DFT-HSE06 gives Ag2MgSnSe4 (#82) a calculated band-gap energy of 1.3 eV.
r2SCAN+U+rVV10 gives Mn7As10O18Cl8 (#2) a calculated band-gap energy of 2.4 eV.
DFT-HSE06 predicts that SrIn2P2 (P63/mmc) has a calculated band-gap energy of 1.0 eV.
DFT-r2SCAN gives foordite tin niobate a calculated band-gap energy of 1.9 eV. When it is measured, the band gap is 2.4 eV.